DFT results

Calculations on a Mo5Ag(110) slab (C2/m, No. 12) (7.7 Å thin film) with r²SCAN yield a surface energy σ of 2.70 J/m2.
With r²SCAN, we obtain for an AgCu8(0001) slab (R-3, No. 148) (12.5 Å thin film) a work function Φ of 4.74 eV.
When Mn3Ge (hexagonal kagome, antiferromagnetic, P63/mmc) is measured, the bulk modulus is 65.9 GPa (single crystal, 300 K, resonant ultrasound spectroscopy). With PBEsol, we obtain for Mn3Ge (R-3m, No. 166) a bulk modulus B of 216 GPa.
With DD-r2SCANH, we obtain for the neutral Vac(Ga) defect (site 5 of 6) in Ga8N7P (Cm, No. 8) (32-atom supercell) (remark: doubtful: the moment doesn't fit the electron count, so bands are partly filled on this k-mesh) a calculated largest spacing between adjacent energy levels near the Fermi level of 1.181 eV, a calculated occupied-unoccupied gap of 0.000 eV, a total magnetic moment per cell of 2 μB and a largest local magnetic moment (spin contribution) of 0.498 μB.
Calculations on Ta substituting for Cr in Cr3Ir (Pm-3n) (1 in 24) with LDA yield a density of states within about 0.4 eV of the Fermi energy of 1.378 states/eV per atom.
With LDA, we obtain for Rh4PdGa5 (P4/mmm, No. 123) (remark: doubtful: it includes the strain energy of another functional's geometry) a formation enthalpy of -0.65 eV/atom.
With HSE03, we obtain for the neutral Vac(Cu) defect in Ag2CuAl (P2/m, No. 10) (32-atom supercell) a density of states within about 0.4 eV of the Fermi energy of 0.244 states/eV per atom.
With MS0, we obtain for a neutral Al interstitial in Al7P5As2 (R3m) (56-atom cell) (remark: doubtful: the moment doesn't fit the electron count, so bands are partly filled on this k-mesh) a total magnetic moment per cell of 0.814 μB and a largest local magnetic moment (spin contribution) of 0.040 μB.
When AgGaS2 (I-42d) is measured, the band gap is 2.7 eV (chalcopyrite, 298 K). Calculations on chalcopyrite AgGaS2 (I-42d) with LC-ωPBE yield a calculated largest spacing between adjacent energy levels near the Fermi level of 7.285 eV and a calculated occupied-unoccupied gap of 7.285 eV.
Experimentally, NbIr3 (Pm-3m) has a volume of 14.72 Å³/atom (diffraction). With OFR2, we obtain for NbIr3 (R-3m, No. 166) a volume of 14.7 Å³ per atom.
Calculations on the Rh(Ni) defect in BaCo3NiO8 (R-3m, No. 166) (1 in every 4 substituted) with r²SCAN yield a total magnetic moment per cell of 5 μB and a largest local magnetic moment (spin contribution) of 0.353 μB.
With AM05, we obtain for Sc4CoPd2Zn (R-3m, No. 166) a density of states within about 0.4 eV of the Fermi energy of 0.687 states/eV per atom.
With r²SCAN, we obtain for Ti6RhCu (Fmmm, No. 69) an a of 6.057 Å, a unit cell dimension b of 6.059 Å and a cell parameter along the c axis of 13.69 Å.
With HSEsol, we obtain for a Cs2SnCl2At2(100) slab (I4/mmm, No. 139) (13.9 Å thin film) an ionization potential of 5.13 eV.
With r2SCAN+D3(BJ)-ATM+SOC, we obtain for a Pt4In(001) slab (Imma, No. 74) (13.9 Å thin film) a work function Φ of 4.69 eV.
Calculations on a Mg2HgZnS4(100) slab (I-42m, No. 121) (8.5 Å thin film) with HISS+SOC yield an EA of 3.67 eV.
With HSE06, we obtain for the (100) surface of Cr5NiS8 (P-1) (10.1 Å film) (remark: not the ground state; doubtful) an EA of 5.10 eV.
With PET-OMat-S (machine-learned potential), we obtain for Ca3SnGe5P6 (Cm) (remark: doubtful: it includes the strain energy of another functional's geometry) a formation enthalpy of -0.46 eV/atom.
With PBEsol, we obtain for IrSnSe (P2_1/c, No. 14) an effective mass of electrons of 2.74 m_0.
With TASK, we obtain for the Sb(Ru) defect (site 2 of 2) in 6H-BaRuO3 (P6_3/mmc, No. 194) (1 in every 6 substituted) a density of states within about 0.4 eV of the Fermi energy of 0.573 states/eV per atom.
Calculations on Sc2IrAg (Fm-3m, No. 225) with PBEsol yield a density of states within about 0.2 eV of the Fermi energy of 0.596 states/eV per atom and a Fermi velocity averaged over the Fermi surface of 4.789 10⁵ m/s.
With MACE-MPA-0 (machine-learned potential), we obtain for the neutral Vac(Ti) defect (site 1 of 3) in Ti3TaAl8 (Amm2, No. 38) (36-atom cell, μi = μi(pure element)) a formation enthalpy of 1.96 eV.
With PET-OMat-S (machine-learned potential), we obtain for Zr substituting for Sr (site 2 of 2) in Sr3ScTi2O9 (P-3m1) (1 in 6) a substitution energy of -2.08 eV.
Calculations on a ScRhAs(001) slab (Pnma, No. 62) (7.5 Å thin film) with r²SCAN yield a mean distance to the closest neighbouring atom of 2.553 Å, a film thickness (nucleus to nucleus) of 6.197 Å and a separation of the closest pair of atoms of 2.403 Å.
Calculations on Ga8As5N3 (I4/mmm, No. 139) with PET-OMat-S (machine-learned potential) (remark: doubtful: the cell and its end members may not have kept one structure) yield an E_mix (ref. GaN and GaAs, both Fm-3m) of 372.2 meV/atom.
Calculations on Ni substituting for Pd (site 1 of 5) in Pd14ZnAl (P4/mmm) (1 in 28) with r2SCAN-L (remark: doubtful: it includes the strain energy of another functional's geometry) yield a substitution energy of 0.49 eV.
With MS0, we obtain for the Cd(Al) defect (next to 8 Al and 4 W) in Ti2WAgAl8 (P4mm, No. 99) (1 in every 16 substituted) (remark: doubtful: a missing or small moment may come from starting with too little spin, or none) a total magnetic moment per cell of 0.001 μB and a largest local magnetic moment (spin contribution) of 0.000 μB.
Calculations on Pd3PtS8 (C2/m, No. 12) with PBEsol yield a density of states within about 0.4 eV of the Fermi energy of 0.540 states/eV per atom.
With HSE06, we obtain for a CoNiCu(110) slab (P4mm, No. 99) (6.9 Å thin film) a density of states within about 0.2 eV of the Fermi energy of 0.118 states/eV per atom, a spin polarisation near the Fermi level of 51.88 % and a largest local magnetic moment (spin contribution) of 2.170 μB.
With r²SCAN, we obtain for a Ca3Mg4La(110) slab (P4/mmm, No. 123) (13.8 Å thin film) a surface energy σ of 0.68 J/m2.
Calculations on a ScZr2N3(10-10) slab (P-3m1, No. 164) (11.1 Å thin film) with r²SCAN yield a surface energy σ of 3.13 J/m2.
Calculations on an YScAsTe(11-20) slab (R3m, No. 160) (6.0 Å thin film) with PBEsol yield a calculated band gap of 0.00 eV.